Simulation summary

ordered GeSe₀.₈S₀.₂ (space group C2/m, #12), holes by HSE06 + spin-orbit coupling => (PF/τ)_max (300 K, abs(S) ≥ 100 μV/K) 3.5 ×10¹⁰ W/(m K² s), (PF/τ)_max (600 K, abs(S) ≥ 100 μV/K) 13 ×10¹⁰ W/(m K² s)
beta-SrNH, holes by HSE06 + spin-orbit coupling => absolute Seebeck coefficient S(T = 600 K) at doping level N = 1e+18 cm⁻³ 661 μV/K, absolute Seebeck coefficient S(T = 600 K) at doping level N = 1e+19 cm⁻³ 464 μV/K, absolute Seebeck coefficient S(T = 600 K) at doping level N = 1e+20 cm⁻³ 278 μV/K, absolute Seebeck coefficient S(T = 600 K) at doping level N = 1e+21 cm⁻³ 135 μV/K
stannite SnMgCu₂Se₄ by r2SCAN => average on-site IFC (Cu) 58 N/m, average on-site IFC (Mg) 91 N/m, average on-site IFC (Sn) 175 N/m, average on-site IFC (Se) 123 N/m
SnAg₂BaS₄ (space group I222, #23), electrons by r2SCAN + spin-orbit coupling (remark: The undoped crystal's own electrons and holes change the coefficient by 10 μV/K or more up to 10¹⁸ per cm³ at 900 K, and the second set's often at heavier doping and lower temperature too. Those values hang on the gap, and on giving electrons and holes the same relaxation time. r2SCAN usually makes a gap too narrow. HSE06 gives these bands a gap of 1.38 eV) => (S²σ/τ)_max at T = 300 K 2.4 ×10¹⁰ W/(m K² s), (S²σ/τ)_max at T = 600 K 6.3 ×10¹⁰ W/(m K² s), (S²σ/τ)_max at T = 900 K 10 ×10¹⁰ W/(m K² s)
VNbO₄ (space group C2/m, #12) by r2SCAN+U and HSE06 => highest infrared-active longitudinal optical mode frequency 964 cm-1
PdTbAs (space group Pnma, #62), electrons by r2SCAN + spin-orbit coupling (remark: The undoped crystal's own electrons and holes change the coefficient by 10 μV/K or more up to 10¹⁹ per cm³ at 300 K, up to 10²⁰ at 600 K and up to 10²⁰ at 900 K, and the second set's often at heavier doping and lower temperature too. Those values hang on the overlap, and on giving electrons and holes the same relaxation time. r2SCAN can close a real gap. In the DFT code and without spin-orbit coupling, HSE06 gives these bands no gap) => absolute Seebeck coefficient S(T = 300 K) at doping level N = 1e+18 cm⁻³ -2 μV/K, absolute Seebeck coefficient S(T = 300 K) at doping level N = 1e+19 cm⁻³ -65 μV/K, absolute Seebeck coefficient S(T = 300 K) at doping level N = 1e+20 cm⁻³ -112 μV/K, absolute Seebeck coefficient S(T = 300 K) at doping level N = 1e+21 cm⁻³ -48 μV/K
ThCuKS₃ (space group Cmcm, #63) by r2SCAN => calculated min. direct gap 2.28 eV, calculated SOC-corrected band gap 2.24 eV [measured: band gap 2.95 eV (optical measurement), optical gap 2.95 eV (at an unstated temperature, by optical spectroscopy)]
ZnAl2Te3Se (space group P1) by r2SCAN and r2SCAN+rVV10 => highest infrared-active longitudinal optical mode frequency 361 cm-1